Computed values

HSE03 gives the (010) surface of GeSiO4 in Cmmm (15.3 Å film) an ionization energy of 8.70 eV.
PBE0@PBE gives the (11-20) surface of ferroelectric LiTaO3 in R3c (5.1 Å film) an ionization energy of 7.91 eV.
DFT (PBEsol) predicts that the (101) surface plane of β-BaP$_2$Zn$_2$ (3.8 Å film) has an ionization energy of 4.12 eV. In experiments on BaP2Zn2 (I4/mmm), the ionisation energy is 4.9 eV (powder, photoelectron yield spectroscopy).
DFT (PBE) predicts that the (100) surface plane of OZn in P4$_2$/mnm (11.0 Å film) has an ionization energy of 5.64 eV. In experiments on OZn (P63mc), the ionisation energy is 7.3 eV (n-type, photoelectric emission).